First-principles data

hybrid DFT (HSE06) run on Y2PtAl [P4/mmm], neutral Al vacancy, 32-atom cell, from the pure elements (remark: doubtful: it includes the strain energy of another functional's geometry) finished: defect formation energy = 1.16 eV
r2SCAN+SOC run on tetragonal Ba-Sr-Ca compound BaSr2Ca3 [P4/mmm], substitutional Mg on the Sr site, 1 out of 8 (remark: doubtful: it includes the strain energy of another functional's geometry) finished: substitution energy = 0.08 eV
PET-OMAD-S (machine-learned potential) run on orthorhombic La-Au compound LaAu2 [Imma], (110) surface, d_slab = 5.9 Å finished: surface energy = 1.01 J/m²
PBE0 run on orthorhombic CuSiO3 [Pmma] (remark: not the ground state) finished: calculated gap between filled and empty levels = 4.606 eV, largest spin moment on one atom = 0.778 μB
DFT-PBEsol run on CuAuO2 [I4122], Cd substituting for Au, 1 in 8 finished: density of states within about 0.4 eV of the Fermi level = 0.455 states/eV per atom
DFT-PBEsol run on cubic perovskite TaKO3 finished: density = 7.006 g/cm³, mean distance to the nearest neighbour = 2.160 Å, lattice constant a = 3.990 Å, mean distance from K to its 6 nearest neighbours = 2.821 Å [observed: density = 7.022 g/cm³ (cubic perovskite, calculated from crystal structure), a = 3.989 Å (single crystal)]
DFT-PBEsol run on orthorhombic AlLiSi2O6 [C222], substitutional Ge on the Al site, 1 out of 4 finished: net spin moment of the cell = 1 μB, largest spin moment on one atom = 0.279 μB
r2SCAN+rVV10 run on tetragonal Ti-Cu compound Ti3Cu [P4/mmm] finished: volume = 15.5 Å³ per atom [observed: volume = 15.53 Å³/atom (diffraction)]
DFT (r2SCAN) run on tetragonal V-Rh-Ga compound VRh2Ga [I4/mmm], substitutional Fe on the Rh site, 1 out of 16 finished: density of states within about 0.4 eV of the Fermi level = 0.609 states/eV per atom, spin polarisation near the Fermi level = 13.92 %, net spin moment of the cell = 4.407 μB, largest spin moment on one atom = 2.364 μB
DFT-PBEsol run on monoclinic Zn2Cd3MgTe5S [Cm] finished: energy of mixing from MgCd3Zn2S6 and MgCd3Zn2Te6 in the Cm structure = 42.38 meV/atom, hole mass (harmonic mean over directions) = 0.212 m_e
DFT (LDA) run on hexagonal Ta2WN3 (tantalum tungsten nitride) [P-6m2] (remark: doubtful: it includes the strain energy of another functional's geometry) finished: energy of formation = -1.42 eV per atom
DFT-PBEsol run on hexagonal TaCrGaC (tantalum chromium gallium carbide) [P-6m2], neutral H interstitial defect, 32-atom supercell, elemental reference states finished: defect formation energy = 0.40 eV